{"compound": "Pd₂MnPt₃Ni₂ intermetallic", "space_group": "No. 65", "system": "at the lattice parameters of Fe₂MnPt₃Ni₂", "method": "LDA (VWN)", "mean density of states in a window of roughly ±0.2 eV centred on E_F [states/eV per atom]": 1.426, "electron spin polarization in an energy window around E_F [%]": -2.96, "maximum spin magnetic moment on a single atom [Bohr magnetons]": 3.113}
{"compound": "vanadium tungsten carbide VWC", "space_group": "No. 31", "system": "-0.8% uniaxial deformation along [100]", "method": "revPBE", "calculated energy band gap [eV]": 0.00}
{"compound": "Ge1 Si3", "space_group": "No. 187", "system": "biaxially strained by +1.5% in the (11-20) plane", "method": "optB88-vdW", "atomic volume [Å³/atom]": 21.8}
{"compound": "MgO", "space_group": "P63mc", "method": "DFT (PBE)", "atomic volume [Å³/atom]": 12.2, "experiment": "MgO (Fm-3m): volume 9.44 Å³/atom (diffraction)"}